DFT results

| crystal | space group | case | theory | remark | ω_max(Γ) [cm^-1] | lab value |
|---|---|---|---|---|---|---|
| bismuth indium sulfide (Bi₃InS₆) | R3m | (0001)-plane biaxial strain: +4.5%, cell clamped out of plane | PET-MAD-S 1.6+D3(BJ) (machine-learned potential) | without LO-TO splitting | 249 | - |
| potassium barium tantalum oxide (K₂BaTa₂O₇) | I4/mmm | at p = 16 GPa | DFT-PBEsol | without LO-TO splitting | 871 | - |
| silver copper gallium selenide (AgCuGa₂Se₄) | I4̄ | at p = 4 GPa | DFT-r2SCAN | without LO-TO splitting | 270 | - |
| BiAsO₄ | I4₁/a | - | PET-OMAD-S (machine-learned potential) | without LO-TO splitting | 759 | - |
| TaZnAl2 | I-4m2 | - | SevenNet-0 (machine-learned potential) | without LO-TO splitting | 320 | - |
| CsRb₂Au₃ intermetallic | P4/mmm | - | DFT-r2SCAN | without LO-TO splitting | 93 | - |
| ZnTe | P6422 | +1.2% biaxial strain in the (11-20) plane | DFT-PBEsol | without LO-TO splitting | 195 | unstrained ZnTe (zinc blende, F-43m): highest zone-centre phonon 177 cm⁻¹ (single crystal, 300 K, off-resonance Raman) |
| gamma-nitrogen (N) | - | at p = 3 GPa | PBEsol+D3(BJ) | without LO-TO splitting | 2444 | N2 (Pa-3) at ambient pressure: highest zone-centre phonon 2328 cm⁻¹ (Raman) |
| B₇N₆Sb | R3m | - | DFT-PBEsol | without LO-TO splitting | 1228 | - |
| potassium mercury indium selenide (KHg₂InSe₄) | I222 | applied [100]–[010] shear of +3% | DFT-r2SCAN | without LO-TO splitting | 243 | - |
| MgRh2ZnGa2 | P-3m1 | - | DFT-HSE06 | without LO-TO splitting | 321 | - |
| ZrAl3-type Pd₃In | I4/mmm | +2% equibiaxial strain in (100) | PET-MAD-S 1.6 (machine-learned potential) | without LO-TO splitting | 188 | - |